Crystal & Symmetry & System & Method & Remark & Result & experimental value \\
\hline
Ba2CaSrTaNbO9 & P3m1 & - & GGA-PBEsol & - & energy of formation -2.97 eV per atom & - \\
Ra2AsI & R-3m & - & HLE17 & - & calculated band gap 2.00 eV & - \\
2H delafossite AgAlO$_2$ & - & +1.5% biaxial (11$\bar{2}$0) strain at constant perpendicular cell length & r²SCAN & - & mean distance to the nearest neighbour 1.982 Å; shortest distance from Al to its first shell of neighbours 1.927 Å; longest distance from Al to its first shell of neighbours 1.945 Å & - \\
YNiSi & P4/nmm & - & HSE & - & lowest optical phonon at the zone centre (negative if imaginary) 76.31 cm⁻¹ & - \\
C1 N2 Nb1 W2 & Imm2 & at the lattice parameters of Ta$_2$NbCN$_2$ & rev-vdW-DF2 & - & density of states within about 0.4 eV of the Fermi level 0.379 states/eV per atom & - \\
Rh1 Si2 Y2 & P4/mbm & - & r2SCAN-L & - & energy of formation -0.91 eV per atom & - \\
S2 Sn1 & R$\bar{3}$m & +4.5% [1$\bar{1}$00] uniaxial strain & PET-MAD-S 1.6+D3(BJ) (machine-learned potential) & without LO-TO splitting & top optical phonon 361 cm⁻¹ & unstrained S2 Sn1 (P-3m1): highest zone-centre phonon 339 cm⁻¹ (single crystal, room-temperature far-infrared reflectivity) \\
B3 N1 P2 & P3m1 & - & GGA-PBEsol & - & volume 9.7 Å³ per atom & - \\
Nb1 Ni4 Rh1 & F$\bar{4}$3m & - & r2SCAN+rVV10 & - & density of states within about 0.4 eV of the Fermi level 1.071 states/eV per atom & - \\
Pb2 Sr1 Te3 & P$\bar{3}$m1 & - & LDA & - & volume 33.4 Å³ per atom & - \\
Na1 S2 Sc1 & R3m & - & PET-OMat-S (machine-learned potential) & - & energy of formation -1.73 eV per atom & - \\
Ba2 Cd3 Ge4 Mg1 & C222 & (001) biaxial strain, ε = +1% & GGA-PBEsol & without LO-TO splitting & top optical phonon 233 cm⁻¹ & - \\